Computed values

InBP2 in R3m, #160 by DFT (LDA) (remark: without LO-TO splitting) → highest-frequency Γ mode without LO–TO splitting 731 cm-1
SrPbTi2O6 in Amm2 by DFT-PBEsol → cell length a 3.893 angstrom, lattice constant b 7.776 angstrom, c-axis lattice parameter 8.023 angstrom, calculated density 6.653 g/cm^3, mean NN distance 2.025 angstrom, shortest bond length from Pb to its first coordination sphere 2.500 angstrom
Zn2Ge2AsP3 in C2 by DFT-PBE → average electron effective mass 0.07 mₑ
NaNbO3 in R3m, #160, +0.8% (0001) biaxial strain by DFT-PBEsol → ΔE vs. the undeformed cell 1.147 meV per atom, average in-plane stress (tensile positive) 2.169 GPa
wurtzite ZnSe in P63mc, -1% biaxial strain in the (0001) plane by Stillinger-Weber (force field) → ΔE vs. the undeformed cell 1.580 meV per atom, average in-plane stress (tensile positive) -1.107 GPa
LaScO3 in P3m1, #156 by DFT (LDA) → average electron effective mass 1.02 mₑ
CsCl-type NiAl by WC → DOS within ~0.2 eV of E_F 0.423 states/eV per atom, average Fermi velocity 6.942 10⁵ m/s
Mg3SSe2 in P3m1 by GLLB-SC → computed bandgap 5.00 eV
bcc Li by RPBE → DOS within ~0.2 eV of E_F 0.477 states/eV per atom, average Fermi velocity 8.486 10⁵ m/s, C11 12.34 GPa, C12 12.09 GPa, C44 12.28 GPa; vs measured: C11 13.5 GPa (bcc, 298 K), C12 11.44 GPa (bcc, single crystal, 298 K), C44 8.89 GPa (bcc, single crystal, 298 K, adiabatic)
Nb2RuIrO8 in Cmmm by SevenNet-0 (machine-learned potential) → lowest ω_opt(Γ) (< 0 if imaginary) -65.14 cm-1
YSc2Al3N6 in C2/m, +2% biaxial strain in the (001) plane, other dimensions held by PET-OMAD-S (machine-learned potential) → ΔE vs. the undeformed cell 12.56 meV per atom, average in-plane stress (tensile positive) 9.317 GPa
TiHfCN in P4/mmm, #123, -0.8% [001] uniaxial strain by DFT (r2SCAN) → DOS within ~0.2 eV of E_F 0.293 states/eV per atom, average Fermi velocity 6.739 10⁵ m/s, ΔE vs. the undeformed cell 1.241 meV per atom, uniaxial stress (tension positive) -4.726 GPa
BaSrZr2O6 in Amm2, #38, -2.4% [001] uniaxial strain by AM05 → direction-averaged hole mass m_h (harmonic mean) 1.216 mₑ
CuCo2O4 in R3m, +3% uniaxial strain along [0001], other dimensions held by DFT-PBEsol → mean NN distance 1.903 angstrom, shortest bond length from Cu to its first coordination sphere 1.946 angstrom, maximum first-shell bond length around copper 2.029 angstrom
Ti3Co3GeSi2 in P-62m, #189 by DFT (r2SCAN) (remark: doubtful: it includes the strain energy of another functional's geometry) → formation enthalpy -0.67 eV/atom
rock-salt ScP in Fm-3m by DFT (r2SCAN) (remark: without LO-TO splitting) → highest-frequency Γ mode without LO–TO splitting 300 cm-1
VW2Ge3Si3 in I4mm, #107 by optB88-vdW → formation enthalpy -0.04 eV/atom
SrAl2ZrO6 in P4/mmm, #123 by DFT (r2SCAN) → cell length a 3.683 angstrom, c-axis lattice parameter 7.376 angstrom, calculated density 5.456 g/cm^3, mean NN distance 1.979 angstrom
Li3NiIrO5 in P-1 by PBE+U → volume per atom 9.3 Å3/atom
NbP in P-6m2, #187, -2.25% (10-10) biaxial strain by DFT (LDA) (remark: without LO-TO splitting) → highest-frequency Γ mode without LO–TO splitting 398 cm-1; vs measured: unstrained NbP (non-centrosymmetric body-centred tetragonal (NbAs type), I41md): highest zone-centre phonon 389.2 cm⁻¹ (single crystal, 300 K, polarized micro-Raman)
Nb5Al2C3 in R-3m, #166 by PET-OMAD-S (machine-learned potential) → G_VRH 110.8 GPa, polycrystalline Young's modulus (Hill) 273.6 GPa, C11 299.2 GPa, C12 87.24 GPa, C13 119.9 GPa, C33 300.6 GPa
CdHgZnTe3 in Imm2 by revPBE (remark: doubtful: the gap is so narrow that the bands may be inverted) → direction-averaged hole mass m_h (harmonic mean) 0.072 mₑ
Ge3N2O3 in Cmc21, #36 by DFT-PBEsol → calculated density 5.622 g/cm^3, mean NN distance 1.867 angstrom, cell length a 3.557 angstrom, lattice constant b 9.804 angstrom, c-axis lattice parameter 9.958 angstrom, mean Ge-site bond distance (CN = 6) 1.987 angstrom
Li2Ca2SbAs in Pmm2, #25 by revTPSS → volume per atom 23.5 Å3/atom
Sc2GeHfO7 in Cm, #8 by AM05 → average electron effective mass 1.56 mₑ
ZnSiO3 in Ibam, #72, +1% [010] uniaxial strain by DFT (LDA) → average electron effective mass 0.45 mₑ
MoS3, nanosheet by DFT (LDA) → ionization potential (IP) 6.27 eV
CaCuP in P63/mmc, -0.75% biaxial strain in the (0001) plane by PET-MAD-S 1.6 (machine-learned potential) → ΔE vs. the undeformed cell 1.321 meV per atom, average in-plane stress (tensile positive) -1.553 GPa
Na2SiO3 in Cmc21, +2.4% biaxial strain in the (010) plane by DFT-PBEsol → maximum first-shell bond length around silicon 1.698 angstrom, ε_⊥ (normal to the (010) plane) -1.968 %
Si2C3 in I-4m2, #119, +2.4% [001] uniaxial strain by GFN1-xTB (tight binding) → volume per atom 10.1 Å3/atom
InGaNSb in P3m1, #156 by DFT-PBE → DOS within ~0.2 eV of E_F 0.202 states/eV per atom
HfPtS2Se2 in P3m1, +1% uniaxial strain along [1-100] by DFT-PBE → computed minimum direct band gap 1.187 eV